ZrPtGe (F-43m) | HSE06 | volume: 19 Å³ per atom [lab value: ZrPtGe (Pnma): volume = 16.91 Å³/atom (295 K, diffraction)]
Rb3Au7 (Cmmm), no spin | r2SCAN | volume: 28 Å³ per atom [lab value: Rb3Au7 (Cmmm): volume = 26.86 Å³/atom (diffraction)]
Zr4CoN2 (Cmcm) | r2SCAN | volume: 15 Å³ per atom
CsPt2S3 (R-3m) | r2SCAN+rVV10 | volume: 25 Å³ per atom